First-principles data

We ran r²SCAN on NiAsVO5 in C2/c and found that its largest spin moment on one atom is 1.870 μB.
We ran r²SCAN on Mn₄Ca₃BaF₁₆ in Cm, monoclinic and found that its largest spin moment on one atom is 4.610 μB.
We ran r²SCAN on VInAg₂F₇ in Imma, orthorhombic and found that its largest spin moment on one atom is 2.490 μB.
When Fe₂OF₃ in Cmcm, orthorhombic (+1% biaxial strain in the (001) plane) is calculated with PBE+U (remark: not the ground state), the largest spin moment on one atom is 4.190 μB.
When grattarolaite (Fe3PO7) in R3m (+1.2% biaxial strain in the (0001) plane) is calculated with mBJ (remark: not the ground state), the largest spin moment on one atom is 4.183 μB. Experimentally, Fe3PO7 (R3m) has an ordered moment of 4.14 μB (for Fe, at 4.5 K, by neutron diffraction, on a powder).
When SbVO₄ in Cmmm, orthorhombic (on the lattice of SbNbO4) is calculated with HSE03, the largest spin moment on one atom is 1.418 μB.
When HfNi12Ga3 in P4/mmm is calculated with GGA-PBEsol, the largest spin moment on one atom is 0.000 μB.
When a two-dimensional crystal of Ni₂MnCl₆ is calculated with vdW-DF2, the largest spin moment on one atom is 4.629 μB.